formula	space group	case	theory	remark	result	observed
Cu<sub>3</sub>Ir<sub>4</sub>Sn<sub>2</sub>	P-3m1, trigonal	-	MACE-MPA-0 (machine-learned potential)	-	mean atomic volume 14.9 Å^3/atom	-
KBaSb	P4/nmm, tetragonal	-	DFT (r2SCAN)	-	mean atomic volume 49.6 Å^3/atom	-
PbSnSSe	R3m, rhombohedral	+0.8% uniaxial deformation along [1-100]	CHGNet 0.3.0 (machine-learned potential)	-	lowest optical-branch frequency at the BZ center (negative for an imaginary mode) 15.79 cm^-1	-
BaCuP	P6<sub>3</sub>/mmc, hexagonal	-	DFT (LDA)	-	near-Fermi-level density of states (DOS, window half-width ≈ 0.2 eV) 0.216 states/eV per atom	-
BaPtAl<sub>2</sub>	R3m, rhombohedral	-	WC	doubtful: it includes the strain energy of another functional's geometry	formation enthalpy -0.69 eV per atom	-
Sc<sub>4</sub>In<sub>2</sub>CN	P-3m1, trigonal	-	DFT (PBEsol)	without LO-TO splitting	highest-frequency Γ mode without LO–TO splitting 553 cm^-1	-
Mg3PbTeSSe2	Cm, #8	-	DFT (PBEsol)	-	shear modulus (VRH average) 10.30 GPa; VRH-averaged elastic modulus E 27.99 GPa; Hill-averaged Poisson ratio 0.358; longitudinal wave velocity of the polycrystalline aggregate 3.269 km s⁻¹; S-wave velocity of the polycrystalline material 1.537 km s⁻¹	-
Sr<sub>3</sub>GaPO<sub>3</sub>	P6<sub>3</sub>/mmc, hexagonal	-	optB86b-vdW	doubtful: it includes the strain energy of another functional's geometry	formation enthalpy -2.05 eV per atom	-
ordered Sn<sub>0.25</sub>Si<sub>0.75</sub>	Pmmn, orthorhombic	-	mTASK	-	theoretical E<sub>g</sub> (direct) 1.156 eV	-
CsBiSTe	R3m, rhombohedral	-	DFT (LDA)	doubtful	m<sub>h</sub>* (harmonic average over directions) 0.579 mₑ	-
ZnPd<sub>2</sub>Cu	Fm-3m, cubic	(110) in-plane biaxial strain of +1.6%	hybrid DFT (HSE06)	without LO-TO splitting	highest-frequency Γ mode without LO–TO splitting 208 cm^-1	-
AuBPAs	Pmm2	-	LAK	-	near-Fermi-level density of states (DOS, window half-width ≈ 0.2 eV) 0.188 states/eV per atom; mean Fermi velocity ⟨v<sub>F</sub>⟩ 7.591 10⁵ m/s	-
KHS	P2<sub>1</sub>/m, monoclinic	-	hybrid DFT (HSE06)	-	theoretical E<sub>g</sub> (direct) 4.419 eV	-
bcc Nb	-	-0.75% uniaxial deformation along [001]	vdW-DF2	-	theoretical bandgap 0.00 eV	unstrained Nb (Im-3m): band gap = 0 eV (a metal, no gap)
Ti<sub>3</sub>RuCN<sub>3</sub>	Pmm2, orthorhombic	-	AM05	-	near-Fermi-level density of states (DOS, window half-width ≈ 0.2 eV) 0.329 states/eV per atom	-
Cu<sub>5</sub>SbTe<sub>2</sub>	I4/mmm, tetragonal	lattice fixed to that of Ni<sub>5</sub>SbTe<sub>2</sub>	r²SCAN+rVV10	-	near-Fermi-level density of states (DOS, window half-width ≈ 0.2 eV) 0.290 states/eV per atom	-
SrBi<sub>5</sub>	C2/m, monoclinic	-	hybrid DFT (HSE06)	-	theoretical bandgap 0.00 eV	-
SrPdO<sub>3</sub>	C2/m, monoclinic	(010) in-plane biaxial strain of +1%	DFT (PBEsol)	without LO-TO splitting	highest-frequency Γ mode without LO–TO splitting 607 cm^-1	-
SrHfCoAs2	I-4m2	-	HISS	-	near-Fermi-level density of states (DOS, window half-width ≈ 0.2 eV) 0.209 states/eV per atom; near-E<sub>F</sub> spin polarization 35.68 %; maximum site-projected spin moment 2.077 μ_B	-
Ni3Sn	I4/mmm	-	r²SCAN+rVV10	-	mean atomic volume 12.4 Å^3/atom	Ni3Sn (Fm-3m): volume = 13.37 Å³/atom (diffraction)
InSiCN	P3m1, trigonal	-	PBEsol+D3(BJ)	-	conduction-band effective mass 0.22 mₑ	-
Ti<sub>3</sub>Ir<sub>2</sub>NiGa<sub>2</sub>Al	Amm2, orthorhombic	-	r²SCAN+SOC	-	near-Fermi-level density of states (DOS, window half-width ≈ 0.2 eV) 0.252 states/eV per atom	-
CrRh<sub>4</sub>	I4/m, tetragonal	-1% uniaxial deformation along [100]	DFT (PBEsol)	without LO-TO splitting	highest-frequency Γ mode without LO–TO splitting 238 cm^-1	-
CoFe<sub>2</sub>Cu<sub>2</sub>	P2/m, monoclinic	-	PBEsol+DMFT	-	maximum dynamically screened moment of a d shell in the paramagnetic state 2.149 μ_B; largest equal-time local magnetic moment of any d shell 2.525 μ_B	-
beta-Nb<sub>2</sub>N	-	-	PET-MAD-S 1.6 (machine-learned potential)	-	mean atomic volume 13.5 Å^3/atom	-
AlBN<sub>2</sub>	R3m, rhombohedral	+1.5% uniaxial deformation along [0001]	DFT (PBEsol)	-	lowest optical-branch frequency at the BZ center (negative for an imaginary mode) 153.6 cm^-1; lattice thermal conductivity at 300 K, averaged over x, y and z 44.43 W m⁻¹ K⁻¹; lattice contribution to the thermal conductivity normal to the c axis at 300 K 50.64 W m⁻¹ K⁻¹; κ<sub>l</sub>,avg (300 K, no isotope scattering) 45.20 W m⁻¹ K⁻¹	-
Zn<sub>3</sub>V<sub>2</sub>O<sub>8</sub>	P-1, triclinic	under 5 GPa pressure	MACE-MPA-0 (machine-learned potential)	-	mean atomic volume 12.2 Å^3/atom	-
CdS	R3m, rhombohedral	-	hybrid DFT (HSE06)	-	theoretical E<sub>g</sub> (direct) 2.143 eV	CdS (P63mc): band gap = 2.42 eV (bulk)
ordered Cs<sub>0.5</sub>K<sub>0.5</sub>Br	R-3m, rhombohedral	-	PET-MAD-S 1.6 (machine-learned potential)	-	mean atomic volume 42.0 Å^3/atom	-
AgSc<sub>2</sub>Au	Fm-3m, cubic	lattice fixed to that of MgSc<sub>2</sub>Au	DFT (r2SCAN)	-	theoretical bandgap 0.00 eV	-
α-GeTe	-	shear strain of +1.5% between the [0001] and [1-100] directions	DFT (PBEsol)	-	elastic strain energy 0.731 meV per atom; shear stress τ 0.597 GPa	-
BiInO<sub>3</sub>	R3c, rhombohedral	-	PET-OMAD-S (machine-learned potential)	-	mean atomic volume 14.3 Å^3/atom	BiInO3 (Pna21): volume = 13.99 Å³/atom (diffraction)